{"formula": "NaCl-type yttrium monoarsenide", "xc": "DFT-PBE", "calculated bandgap energy [eV]": 0.00}
{"formula": "Ga3RuNi2", "sg": "P-3m1", "xc": "PET-OMAD-S (machine-learned potential)", "highest Γ-point phonon frequency of the simulation cell [cm^-1]": 243.0}
{"formula": "Al2W3ZrC2", "sg": "P3m1", "xc": "PET-OMat-S (machine-learned potential)", "c44 [GPa]": 119.4, "Poisson's ratio (Voigt–Reuss–Hill average)": 0.276, "v_L (polycrystal) [km s⁻¹]": 5.391, "transverse acoustic velocity v_T in polycrystalline form [km s⁻¹]": 3.000, "θ_D from elastic constants [K]": 410.0}
{"formula": "3C-SiC", "sg": "F-43m", "xc": "DFT-PBEsol", "direction-averaged lattice contribution to the thermal conductivity at 300 K [W/mK]": 462.5, "κ_l,avg (300 K, no isotope scattering) [W/mK]": 539.5, "expt.": "thermal conductivity = 490 W/(m K) (β (3C), single crystal, 300 K)"}
{"formula": "metallic silver (Ag)", "sg": "Fm-3m", "case": "at 3 GPa", "xc": "DFT-r2SCAN", "DOS within ~0.2 eV of E_F [states/eV per atom]": 0.254, "avg. Fermi velocity v_F [10⁵ m/s]": 14.79}
{"formula": "cubic boron monophosphide", "xc": "DFT-PBE", "atomic volume [Å^3/atom]": 11.7, "expt.": "volume = 11.68 Å³/atom (diffraction)"}
{"formula": "Ga3BAs4", "sg": "P-43m", "xc": "TPSS", "calculated bandgap energy [eV]": 0.58}
{"formula": "TaTi2C2N", "sg": "P-3m1", "xc": "PET-OMAD-S (machine-learned potential)", "polycrystalline shear modulus in the Voigt-Reuss-Hill approximation [GPa]": 171.2, "E_Hill [GPa]": 423.1, "c11 [GPa]": 479.8, "c12 [GPa]": 147.0, "c13 [GPa]": 171.2, "c33 [GPa]": 461.7}
{"formula": "B2 ruthenium monoaluminide", "sg": "Pm-3m", "xc": "DFT-PBEsol", "DOS within ~0.4 eV of E_F [states/eV per atom]": 0.773, "polycrystalline shear modulus in the Voigt-Reuss-Hill approximation [GPa]": 114.8, "E_Hill [GPa]": 293.6, "c11 [GPa]": 339.7, "c12 [GPa]": 161.8, "c44 [GPa]": 136.2, "expt.": "shear modulus = 106 GPa (polycrystal, experimental column of Table 8), Young's modulus = 271 GPa (polycrystal, experimental column of Table 8)"}
{"formula": "CuZn2O3", "sg": "I4/mmm", "xc": "DFT-PBEsol", "remark": "doubtful", "DOS within ~0.2 eV of E_F [states/eV per atom]": 0.336, "largest atomic spin magnetic moment [Bohr magnetons]": 0.377}
{"formula": "Al6WCu", "sg": "P4/mmm", "case": "on the lattice of TiWAl6", "xc": "DFT-PBEsol", "DOS within ~0.2 eV of E_F [states/eV per atom]": 0.558}
{"formula": "RhO2", "sg": "P42/mnm", "case": "at 3 GPa", "xc": "DFT-PBEsol", "intrinsic resistivity at 300 K [micro-ohm cm]": 9.9, "expt.": "RhO2 (P42/mnm): resistivity = 80 μΩ cm (film, 295 K)"}
{"formula": "tantalum(III) nitride (TaN)", "sg": "P63/mmc", "xc": "DFT-PBEsol", "remark": "without LO-TO splitting", "highest Γ-point phonon frequency [cm^-1]": 674}
{"formula": "anatase titanium(IV) oxide", "case": "at 5 GPa", "xc": "DFT-PBEsol", "hole effective mass (harmonic mean over directions) [m0]": 1.374, "polycrystalline shear modulus in the Voigt-Reuss-Hill approximation [GPa]": 58.94, "E_Hill [GPa]": 161.3, "c11 [GPa]": 406.2, "c12 [GPa]": 166.4, "expt.": "TiO2 (anatase, I41/amd) at ambient pressure: hole mass = 0.8 m_e (298 K); TiO2 (phase not stated) at ambient pressure: shear modulus = 112 GPa, Young's modulus = 284.2 GPa (ceramic, pore-free)"}
{"formula": "Ti2VC3", "sg": "I4/mmm", "xc": "PET-OMAD-S (machine-learned potential)", "c44 [GPa]": 130.7, "Poisson's ratio (Voigt–Reuss–Hill average)": 0.237, "v_L (polycrystal) [km s⁻¹]": 9.357, "transverse acoustic velocity v_T in polycrystalline form [km s⁻¹]": 5.494, "θ_D from elastic constants [K]": 856.5}
{"formula": "cuprite dicopper oxide", "case": "at 16 GPa", "xc": "GW (G0W0@PBE)", "calculated E_g^dir [eV]": 0.619, "expt.": "Cu2O (Pn-3m) at ambient pressure: band gap = 2.0 eV (0 K)"}